{"formula": "silver zinc indium selenide (AgZnInSe3)", "sg": "Cm, no. 8", "xc": "G0W0 from r2SCAN, with spin-orbit coupling where it matters, averaged at 300 K, over all directions", "mean effective mass of conduction electrons from one-shot GW [mₑ]": 0.11}
{"formula": "Ge1 O6 Ti2", "sg": "P42/mnm, no. 136", "xc": "r2SCAN meta-GGA", "magnetic moment [μB/atom]": 0.0}
{"formula": "Y3MgIn2", "sg": "P-3m1", "xc": "r2SCAN, for the best-conducting or the mean polarisation", "remark": "above a zero of ε1 at 0.51 eV that is too damped to count", "ħω_p of the lowest plasmon (most conductive polarisation or polarisation average) [eV]": 12.35}
{"formula": "strontium selenide (Sr4Se3)", "sg": "R-3m, no. 166", "xc": "r2SCAN meta-GGA", "E_f [eV atom⁻¹]": -2.0}
{"formula": "Ga2 Ge1 Mg1 N4", "sg": "Pmn21, no. 31", "xc": "r2SCAN meta-GGA", "E_f [eV atom⁻¹]": -0.7}
{"formula": "gallium tin telluride (Ga2SnTe)", "sg": "I-42d, no. 122", "xc": "Boltzmann equation in r2SCAN", "coherence fraction κ_C/(κ_P + κ_C) at 300 K from r2SCAN BTE calculations [%]": 1.45, "max-to-min anisotropy ratio of the phonon thermal conductivity at 300 K from r²SCAN BTE calculations": 1.13, "lowest directional κ_L at 300 K (r2SCAN, phonon BTE) [W m⁻¹ K⁻¹]": 8.15, "mean relative phonon linewidth at 300 K (BTE, r2SCAN) [%]": 1.14, "average lattice thermal conductivity at 300 K from the Boltzmann transport equation with r2SCAN [W m⁻¹ K⁻¹]": 8.84}
{"formula": "O8 Sc1 Te2 V1", "sg": "P21/c, no. 14", "xc": "HSE06 hybrid DFT", "theoretical band gap E_g [eV]": 4.0}
{"formula": "GeSb4S4", "sg": "P-3m1", "xc": "optB86b-vdW", "ρ [g cm⁻³]": 5.11, "E_compound − E_competing phases [meV/atom]": 57, "N(E_F) [per eV per atom]": 0.05}
{"formula": "Ge1 Hg2 Se4", "sg": "I-4, no. 82", "xc": "phonons at Γ and the response to a field (r2SCAN+rVV10)", "static dielectric constant used in AMSET": 17.2, "effective PO phonon energy ħω_PO [meV]": 15}
{"formula": "bismuth selenide (Bi10Se3)", "sg": "R-3m, no. 166", "xc": "r2SCAN+D4", "E_f [eV atom⁻¹]": -0.2}
{"formula": "spinel zinc indate", "sg": "Fd-3m, no. 227", "xc": "r2SCAN meta-GGA", "r2SCAN-BTE phonon thermal conductivity at 300 K, maximised over all directions [W m⁻¹ K⁻¹]": 18.20, "lattice thermal conductivity enhancement on isotopic purification at 300 K (r2SCAN) [%]": 1.09}
{"formula": "intermetallic PaSc3Ru3", "sg": "R3m, no. 160", "xc": "r2SCAN meta-GGA", "incompressibility [GPa]": 128}
{"formula": "perovskite SmVO3", "xc": "r2SCAN+U", "mean atomic volume [Å³/atom]": 12, "experiment": "SmVO3 (Pm-3m): volume 11.77 Å³/atom (diffraction)"}
{"formula": "double perovskite LiLa2RuO6", "xc": "HSE06 hybrid DFT", "theoretical smallest direct gap [eV]": 2.55}
{"formula": "Se2 Te1 Zn3", "sg": "Cc, no. 9", "xc": "r2SCANh", "theoretical smallest direct gap [eV]": 2.29, "theoretical E_g (with SOC) [eV]": 2.12, "ρ [g cm⁻³]": 5.43, "E_compound − E_competing phases [meV/atom]": 16}
{"formula": "intermetallic TbCuAl", "sg": "P-62m, no. 189", "xc": "r2SCAN, for the best-conducting or the mean polarisation", "remark": "above a zero of ε1 at 1.27 eV that is too damped to count", "ħω_p of the lowest plasmon (most conductive polarisation or polarisation average) [eV]": 14.36}
{"formula": "Cu2 P1 Se4", "sg": "I-42m, no. 121", "xc": "r2SCAN meta-GGA", "v_F (rms) [10⁵ m/s]": 2.14, "intraband plasma frequency for a-axis polarisation [eV]": 2.39, "plasma energy along the b direction [eV]": 2.39, "unscreened plasma frequency along c [eV]": 2.18}
{"formula": "intermetallic Rb2Cd17", "sg": "R-3m, no. 166", "xc": "r2SCAN, with independent particles", "extinction coefficient κ of the film at a wavelength of 248 nm": 1.83, "film n at 248 nm": 0.39}
{"formula": "intermetallic Hf3MoZn2", "sg": "Cmmm, no. 65", "case": "(010) surface plane", "xc": "r2SCAN meta-GGA", "surface energy per unit area [J m⁻²]": 2.0}
{"formula": "silver mercury tin telluride (Ag2HgSnTe4)", "sg": "I-42m, no. 121", "xc": "r2SCAN+rVV10", "remark": "without scattering by electrons", "lattice contribution to the thermal conductivity along a at 300 K (Boltzmann transport, r2SCAN functional) [W m⁻¹ K⁻¹]": 0.72, "lattice contribution to the thermal conductivity along b at 300 K (Boltzmann transport, r2SCAN meta-GGA) [W m⁻¹ K⁻¹]": 0.72, "lattice thermal conductivity along [001] at 300 K obtained by solving the BTE with r2SCAN force constants [W m⁻¹ K⁻¹]": 0.70, "lattice contribution to the thermal conductivity at 300 K (directional average, single isotope per element, r2SCAN + BTE) [W m⁻¹ K⁻¹]": 0.72, "r2SCAN-BTE phonon thermal conductivity at 300 K, maximised over all directions [W m⁻¹ K⁻¹]": 0.72}
{"formula": "Ni1 Sb1 Se1", "sg": "P213, no. 198", "xc": "r2SCAN meta-GGA", "300 K resistivity of 8-nm-wide square nanowires calculated with the r²SCAN functional [μΩ cm]": 71.5}
{"formula": "germanium monosulfide", "sg": "Cmcm, no. 63", "xc": "r2SCAN+D4", "r2SCAN-BTE phonon thermal conductivity at 300 K, maximised over all directions [W m⁻¹ K⁻¹]": 14.70, "κ_L enhancement of the isotopically pure crystal over natural abundance at 300 K in r2SCAN with van der Waals interactions [%]": 4.2}
{"formula": "barium manganese titanium oxide (Ba2MnTiO5)", "sg": "Ima2, no. 46", "xc": "r2SCANh", "mean atomic volume [Å³/atom]": 15}
{"formula": "Na4 Ni1 O8 Sb2", "sg": "P21/c, no. 14", "xc": "r2SCAN+U", "shear elastic modulus [GPa]": 13, "Young's modulus [GPa]": 34}
{"formula": "Cu2MgSnSe4", "sg": "I-4", "xc": "Boltzmann equation in the hybrid HSE06", "ratio of coherences' conductivity κ_C to total lattice thermal conductivity at 300 K (Boltzmann equation, HSE06) [%]": 2.42, "max-to-min anisotropy ratio of the phonon thermal conductivity at 300 K from HSE06 BTE calculations": 1.07, "lowest directional lattice thermal conductivity at 300 K from the Boltzmann transport equation with HSE06 [W m⁻¹ K⁻¹]": 4.01, "average frequency-normalised phonon broadening at 300 K at the HSE06 level [%]": 2.4, "HSE06 lattice thermal conductivity κ_lat at 300 K, averaged over x, y and z [W m⁻¹ K⁻¹]": 4.1}
{"formula": "scandium palladium silicide (Sc2Pd3Si2)", "sg": "Pbam, no. 55", "xc": "r2SCAN meta-GGA", "theoretical band gap E_g [eV]": 0.0}
{"formula": "CaYO(BO3)", "sg": "Pnma", "xc": "HSE06 hybrid DFT", "theoretical smallest direct gap [eV]": 6.06}
{"formula": "strontium lutetium oxide", "sg": "Pnma, no. 62", "xc": "r2SCAN meta-GGA", "ρ [g cm⁻³]": 8.49, "E_compound − E_competing phases [meV/atom]": -27, "cohesive energy [eV atom⁻¹]": 6.71}
{"formula": "strontium yttrium tantalate", "sg": "I4/m, no. 87", "xc": "r2SCAN meta-GGA", "theoretical band gap E_g [eV]": 4.4, "experiment": "Sr2YTaO6 (P21/c): optical gap 4.7 eV (at room temperature, from the onset of optical absorption)"}
{"formula": "As2 Sc3 Se1", "sg": "Immm, no. 71", "xc": "r2SCAN meta-GGA", "300 K resistivity of 8-nm-wide square nanowires calculated with the r²SCAN functional [μΩ cm]": 29.9}
{"formula": "copper cobalt tin sulfide", "sg": "I-42m, no. 121", "xc": "r2SCAN meta-GGA", "magnetic moment [μB/atom]": 0.0}
{"formula": "sodium platinum boride (Na3Pt7B2)", "sg": "R-3m, no. 166", "xc": "r2SCAN meta-GGA", "magnetic moment [μB/atom]": 0.0}